NbWS₂Te₂, isolated sheet, in-plane εxx = εyy = -1% | GGA-PBEsol | DOS near EF (about ±0.2 eV): 0.832 states/eV per atom
Pd₃Cu₃Sn₂ in R3̄m, rhombohedral, under an applied pressure of 8 GPa | r²SCAN | volume strain εV: -4.657 %
TiGa₃O₆ in R3, rhombohedral, using the TiIn₃O₆ cell parameters | GGA-PBE | nearest-neighbor distance averaged over all atoms: 1.945 Å | average distance from the Ga site to its 6 nearest neighbors: 2.185 Å
Hg₇S₅Se₂ in R3m, rhombohedral | GGA-PBEsol | ρ: 7.713 g/cm^3 | nearest-neighbor distance averaged over all atoms: 2.569 Å | lattice parameter a: 4.213 Å | cell length c: 72.38 Å | average distance from the Hg site to its 4 nearest neighbors: 2.583 Å
Ga5AlAs6 in Cm | GGA-PBEsol | calculated min. direct gap: 0.556 eV
SiSSe in P3m1, trigonal | PET-MAD-S 1.6+D3(BJ) (machine-learned potential) | mean atomic volume: 19.6 Å³ per atom
MgZnO₂ in R3m, rhombohedral, under biaxial strain of +2% in the (0001) plane | PET-OMat-S+D3(BJ) (machine-learned potential) | strain energy Es: 7.045 meV per atom | mean in-plane stress σ∥ (positive = tensile): 4.697 GPa
TaNbN2 in P3m1 | r²SCAN | DOS near EF (about ±0.2 eV): 0.232 states/eV per atom | average Fermi velocity: 3.366 10⁵ m/s
Zn₂PH in P6̄m2, hexagonal | LDA | calculated E_gap: 0.00 eV
Cd₂SSe in C2/m, monoclinic | GGA-PBEsol | formation energy: -0.51 eV per atom
Cs₄CaPb₃Br₁₂ in Im3̄m, cubic | GGA-PBEsol | average electron effective mass: 0.27 m0
CdZn4O5 in Cm, -0.8% biaxial strain in the (001) plane | GGA-PBEsol (remark: doubtful: the gap is so narrow that the bands may be inverted) | average electron effective mass: 0.06 m0
Ge5Si3 in P3m1, +2.4% uniaxial strain along [1-100] | GGA-PBEsol | strain energy Es: 5.285 meV per atom | uniaxial stress (+ tensile, − compressive): 3.175 GPa
HfGeSi₂O₈ in I4̄m2, tetragonal, using the HfSnSi₂O₈ cell parameters | GGA-PBE | calculated E_gap: 0.84 eV
A-type Y2O3 in P-3m1 | CHGNet 0.3.0 (machine-learned potential) | mean atomic volume: 13.9 Å³ per atom [measured: Y2O3 (Ia-3): volume 14.90 Å³/atom (295 K, diffraction)]
orthorhombic BaTiO₃, under biaxial strain of +2.4% in the (100) plane | GGA-PBE | lattice parameter a: 3.912 Å | lattice constant b: 5.937 Å | cell length c: 5.991 Å | ρ: 5.566 g/cm^3 | nearest-neighbor distance averaged over all atoms: 2.051 Å | shortest Ti–neighbor distance in the first coordination shell: 1.831 Å [measured: BaTiO3 (Amm2): a = 3.99, b = 5.669, c = 5.682 Å (diffraction, on the paper's own axes); unstrained BaTiO3 (P4mm): density 6.017 g/cm³]
RbTlBr₄ in P2₁/c, monoclinic | GGA-PBEsol | formation energy: -1.03 eV per atom
NbWSe4 in P-6m2 | PBE+D3(BJ) | ρ: 8.076 g/cm^3 | nearest-neighbor distance averaged over all atoms: 2.565 Å | lattice parameter a: 3.361 Å | cell length c: 12.46 Å | average distance from the Nb site to its 6 nearest neighbors: 2.581 Å
ilmenite-type MnSnO₃ | GGA-PBE | formation energy: -1.49 eV per atom
GaAlSb2 in R3m | PBE+D3 | mean atomic volume: 29.8 Å³ per atom
RuAlN in P4/nmm, tetragonal | GGA-PBE | ρ: 5.810 g/cm^3 | nearest-neighbor distance averaged over all atoms: 2.291 Å | lattice parameter a: 2.713 Å | cell length c: 11.04 Å | average distance from the Ru site to its 5 nearest neighbors: 2.207 Å
In4Se3S in Pm-3m | PET-OMat-S (machine-learned potential) | lowest zone-center optical phonon frequency (negative if imaginary): 11.10 cm^-1
Ni5CuSn6 in P-3m1 | WC | DOS near EF (about ±0.4 eV): 0.460 states/eV per atom
Rb₂CaNiF₆ in R3̄m, rhombohedral | PBE+U | net magnetization: 0.20 μB per atom
NbW in Cmmm, orthorhombic | WC | mean atomic volume: 16.6 Å³ per atom
TiMo₄Cr₃N₈ in P3m1, trigonal, under an applied pressure of 4 GPa | r²SCAN | DOS near EF (about ±0.4 eV): 0.528 states/eV per atom
Bi4Si3O12 in I-43d | GGA-PBE | mean atomic volume: 14.9 Å³ per atom [measured: volume 14.28 Å³/atom (diffraction)]
Sn3PbO4, sheet, +1.6% uniaxial strain in its plane, at right angles to a shortest lattice vector | GGA-PBEsol (remark: doubtful) | electron affinity (EA): 2.78 eV
Ni₃Cu₃In₂ in R3m, rhombohedral, under an applied pressure of 3 GPa | r²SCAN | lattice parameter a: 4.180 Å | cell length c: 20.56 Å | ρ: 9.550 g/cm^3 | nearest-neighbor distance averaged over all atoms: 2.542 Å
NaCl-type CuCl | GGA-PBEsol | mean atomic volume: 15.7 Å³ per atom [measured: CuCl (P63mc): volume 21.25 Å³/atom (diffraction)]
cubic Si₃N₄ | CHGNet 0.3.0 (machine-learned potential) | bulk modulus B: 245 GPa [measured: bulk modulus 300 GPa (γ (cubic spinel), polycrystal)]
InGaAlP₃ in Cc, monoclinic | PBE+D3(BJ) (remark: doubtful: it includes the strain energy of another functional's geometry) | total energy with respect to the Cm configuration with 71% unlike-atom pairs: -1.208 meV per atom